Simulation summary

PBEsol gives tetragonal TaGa2Al (space group I-4m2) a frequency of the lowest Γ-point optical mode (negative values denote imaginary frequencies) of 98.64 1/cm, a 300 K lattice-scattering resistivity in the basal plane of 24.10 uOhm cm, a phonon-limited electrical resistivity ρc at 300 K of 33.26 uOhm cm, an electron-phonon interaction constant lambda of 0.116 and an electron MFP at 300 K of 25.08 nm.
LDA gives tetragonal ordered Hf0.5Zr1.5Cu (space group P4mm) a formation energy per atom of -0.13 eV/atom.
r2SCAN predicts that trigonal YTlSnI6 (space group P312) (remark: doubtful) has an electron effective mass of 2.71 m₀.
HSE03 gives orthorhombic Ta5Pd (space group Cmmm) a mean atomic volume of 17.4 Å³/atom.
PBEsol predicts that SiGe (space group Pmma) has a calculated direct gap Eg,dir of 0.485 eV.
PBEsol predicts that monoclinic Rb2PdHg2Cl8 (space group C2/m) (remark: without LO-TO splitting) has a highest-frequency Γ mode without LO–TO splitting of 341 1/cm.
r2SCAN+D3(BJ) gives orthorhombic ordered In0.8Ga0.2As0.2P0.8 (space group Imm2) a hole effective mass mh* harmonically averaged over directions of 0.166 m₀.
PET-OMat-S (machine-learned potential) predicts that rhombohedral Fe2Mn2Al (space group R-3m) has a mean atomic volume of 11.7 Å³/atom.
r2SCAN+D4 predicts that orthorhombic AgAsS (space group Pnma) (remark: doubtful: the gap is so narrow that the bands may be crossed or inverted) has a calculated direct gap Eg,dir of 0.211 eV.
r2SCAN+D3(BJ) predicts that trigonal TiMo3S6Te2 (space group P3m1) (biaxially strained by +1.5% in the (0001) plane) (remark: without LO-TO splitting) has a highest-frequency Γ mode without LO–TO splitting of 434 1/cm.
r2SCAN predicts that HgZnS2 (space group I-42d) has a formation energy per atom of -0.61 eV/atom.
PET-OMat-S (machine-learned potential) predicts that tetragonal Ti5WCu2 (space group I4/mmm) has a formation energy per atom of -0.04 eV/atom.
RS-DDH predicts that rhombohedral ordered In0.25Ga0.25Al0.5N (space group R-3m) (biaxially strained by +1% in the (0001) plane) has a calculated band gap of 3.27 eV.
PET-OMAD-S (machine-learned potential) gives tetragonal HfV3P2 (space group I4mm) (biaxially strained by +1.5% in the (110) plane) (remark: without LO-TO splitting) a highest-frequency Γ mode without LO–TO splitting of 396 1/cm.
PET-OMAD-S (machine-learned potential) gives rhombohedral SrZrN2 (space group R-3m) a formation energy per atom of -1.50 eV/atom.
r2SCAN predicts that triclinic ScInTeS5 (space group P1) has a mean atomic volume of 28.5 Å³/atom.
rVV10 gives ZrSn2S2Se4 (space group P3m1) (remark: without LO-TO splitting) a highest-frequency Γ mode without LO–TO splitting of 295 1/cm.
r2SCAN+rVV10 gives monoclinic Sn3Se4TeS (space group Cm) (remark: doubtful) an electron effective mass of 0.31 m₀.
rSCAN gives cubic ZrAuZn2 (space group F-43m) a density of states within about 0.2 eV of the Fermi energy of 0.344 states/eV per atom and a ⟨vF⟩ of 6.626 10⁵ m/s.
HSE06 predicts that rhombohedral Mg3N2 (space group R-3c) (under uniaxial strain of -0.5% in the [0001] direction) has a calculated direct gap Eg,dir of 2.333 eV. Experimentally, unstrained Mg3N2 (Ia-3) has a band gap of 2.8 eV.
PBEsol gives tetragonal ordered Hf0.5Ti0.5Al3 (space group P4/mmm) a density of states within about 0.2 eV of the Fermi energy of 0.549 states/eV per atom, a Voigt–Reuss–Hill shear modulus of 70.37 GPa, a Young's modulus E in the Hill approximation of 174.3 GPa, an elastic tensor component C11 of 187.3 GPa, an elastic tensor component C12 of 74.98 GPa and an elastic tensor component C13 of 71.48 GPa.
r2SCAN predicts that Cs2KRbPt2C4 (space group Cm) (-1% biaxial strain in the (010) plane) has a mean atomic volume of 27.0 Å³/atom.
GAM predicts that rhombohedral Ge3Sn6C (space group R3m) has a calculated band gap of 0.00 eV.
r2SCAN gives monoclinic ordered Mg0.25Cd0.25Zn0.5Te0.25Se0.75 (space group Cm) (shear strain of +1.5% between the [010] and [001] directions) a mean nearest-neighbor separation of 2.530 Å, a minimum first-shell distance around Zn of 2.463 Å and a longest Zn bond length in the first coordination shell of 2.640 Å.
r2SCAN predicts that luzonite Cu3AsS4 has a formation energy per atom of -0.31 eV/atom. Experiment gives Cu3AsS4 (enargite, Pmn21) a formation enthalpy of -179 kJ/mol (298.15 K).
PET-MAD-S 1.6+D3(BJ) (machine-learned potential) predicts that 3R-MoS2 has a frequency of the lowest Γ-point optical mode (negative values denote imaginary frequencies) of 261.5 1/cm.
r2SCAN gives trigonal Hf2SnSe4Te2 (space group P3m1) a density of states within about 0.2 eV of the Fermi energy of 0.141 states/eV per atom.
HSE06+D3(BJ) gives monoclinic ZrPt2S2Se4 (space group Cm) (remark: doubtful: it includes the strain energy of another functional's geometry) a formation energy per atom of -0.83 eV/atom.
PBEsol predicts that LiNaAl2S4 (space group I-4) has a mean atomic volume of 21.1 Å³/atom.
HSE06 gives MgSc2Ir (space group P4/mmm) a calculated band gap of 0.00 eV.
HSE06 gives tetragonal Er2ScInO (space group P4/mmm) a calculated band gap of 0.00 eV.
MACE-MPA-0 (machine-learned potential) gives orthorhombic Cs3TaS2Se2 (space group Fmm2) (biaxially strained by +2% in the (001) plane, cell otherwise fixed) (remark: without LO-TO splitting) a highest-frequency Γ mode without LO–TO splitting of 402 1/cm.